Calculated properties

When ErAu5 [F-43m, no. 216] is calculated with PBEsol+SOC, the density of states within about 0.2 eV of the Fermi level is 1.501 states/eV per atom, the largest spin moment on one atom is 2.306 μB and the largest orbital moment on one atom, in size is 3.443 μB.
When Al5N2As2Sb [R3m, no. 160] is calculated with r2SCAN, the density of states within about 0.2 eV of the Fermi level is 0.120 states/eV per atom.
We ran LDA on TiP [R3m, no. 160] and found that its density of states within about 0.2 eV of the Fermi level is 0.367 states/eV per atom, its mean Fermi velocity is 2.728 10⁵ m/s, its Drude plasma energy (mean over directions) is 2.072 eV, its Drude plasma energy (in the basal plane) is 2.298 eV, its resistivity times mean free path, ρλ (mean over directions) is 33.35 10⁻¹⁶ Ω m² and its resistivity times mean free path, ρλ (in the basal plane) is 27.38 10⁻¹⁶ Ω m².
We ran HSE06+D3(BJ) on NbS2 [R-3m] (at 1 GPa) and found that its density of states within about 0.2 eV of the Fermi level is 0.446 states/eV per atom and its mean Fermi velocity is 5.769 10⁵ m/s.
We ran r2SCAN+SOC on L10 FePt [P4/mmm, no. 123] and found that its density of states within about 0.2 eV of the Fermi level is 0.622 states/eV per atom, its largest spin moment on one atom is 3.233 μB and its largest orbital moment on one atom, in size is 0.060 μB. When it is measured, the ordered moment is 2.8 μB (for Fe, by neutron diffraction, on a bulk sample).
We ran optPBE-vdW on Na3HgF6 [R3] (at 12 GPa) (remark: doubtful: the average over energy may be far from the value at the Fermi level itself, and can even change the other way) and found that its density of states within about 0.2 eV of the Fermi level is 0.952 states/eV per atom.
When L12 NiPt3 is calculated with SCAN, the density of states within about 0.2 eV of the Fermi level is 1.209 states/eV per atom, the mean Fermi velocity is 3.622 10⁵ m/s, the spin polarisation near the Fermi level is -42.58 % and the largest spin moment on one atom is 1.169 μB.
When Hf3Zr [Cmmm, no. 65] is calculated with LDA (VWN), the density of states within about 0.2 eV of the Fermi level is 1.538 states/eV per atom and the mean Fermi velocity is 4.247 10⁵ m/s.